{"compound": "rock-salt TiN", "space_group": "Fm-3m", "method": "SevenNet-l3i5 (machine-learned potential)", "volume per atom [A^3/atom]": 9.6, "observed": "volume = 9.51 Å³/atom (diffraction)"}
{"compound": "Ge3Cl8", "space_group": "P21/c", "system": "-1.6% uniaxial strain along [010]", "method": "rev-vdW-DF2", "theoretical electronic band gap [eV]": 1.53}
{"compound": "Ir₃Se₈", "space_group": "No. 148", "method": "MACE-MPA-0 (machine-learned potential)", "formation enthalpy [eV atom⁻¹]": -0.31}
{"compound": "Ga₄I₇", "space_group": "No. 166", "method": "PET-OMAD-S (machine-learned potential)", "volume per atom [A^3/atom]": 37.9}
{"compound": "In₆PAs₅", "space_group": "No. 156", "system": "+2.4% biaxial strain in the (0001) plane, other dimensions held", "method": "GGA-PBEsol", "total energy per atom referenced to zero strain [meV atom⁻¹]": 12.71, "average of the two in-plane principal stresses (tension taken as positive) [GPa]": 2.918}
{"compound": "CoRhAl₂", "space_group": "No. 123", "system": "on the lattice of RuRhAl2", "method": "GGA-PBEsol", "magnetization M [μB per atom]": 0.00}
{"compound": "C₃Si", "space_group": "No. 115", "system": "+2% biaxial strain in the (001) plane", "method": "PET-OMAD-S (machine-learned potential)", "volume per atom [A^3/atom]": 8.2}
{"compound": "ordered Ta₀.₆Nb₀.₄Ru", "space_group": "No. 123", "method": "LDA", "theoretical electronic band gap [eV]": 0.00}
{"compound": "ScAuGe", "space_group": "No. 186", "method": "PET-MAD-S 1.6 (machine-learned potential)", "volume per atom [A^3/atom]": 18.7, "observed": "volume = 18.34 Å³/atom (diffraction)"}
{"compound": "ordered LaSb₀.₂₅As₀.₇₅", "space_group": "No. 221", "method": "PET-MAD-S 1.6 (machine-learned potential)", "minimum optical phonon frequency ω_min at the Γ point (imaginary modes negative) [cm^-1]": 65.37}
{"compound": "SnGeSiO₆", "space_group": "No. 3", "method": "GGA-PBEsol", "unit cell dimension a [Å]": 5.364, "b lattice parameter [Å]": 5.992, "unit-cell edge length c [Å]": 5.496, "calculated density [g cm⁻³]": 3.369, "average nearest-neighbor distance ⟨dNN⟩ [Å]": 1.692, "conventional unit cell angle β [°]": 118.4}
{"compound": "AlGaPAs", "space_group": "No. 8", "method": "GGA-PBEsol", "formation enthalpy [eV atom⁻¹]": -0.42}
{"compound": "CoZrH₃", "space_group": "No. 63", "method": "LDA", "remark": "doubtful", "formation enthalpy [eV atom⁻¹]": -0.64}
{"compound": "Co₃Ni₂Si₁₀", "space_group": "No. 12", "system": "+2.4% biaxial strain in the (001) plane, other dimensions held", "method": "GGA-PBE", "average nearest-neighbor distance ⟨dNN⟩ [Å]": 2.339, "shortest Ni–X distance (X in the first shell) [Å]": 2.370, "longest Ni–neighbour distance in the first coordination sphere [Å]": 2.395}
{"compound": "Mn3AgN", "space_group": "P-4m2", "system": "+2% biaxial strain in the (001) plane", "method": "r²SCAN", "magnetization M [μB per atom]": 0.00}
{"compound": "InGa₂Sb₃", "space_group": "No. 119", "system": "+2.4% biaxial strain in the (100) plane", "method": "r²SCAN", "volume per atom [A^3/atom]": 32.0}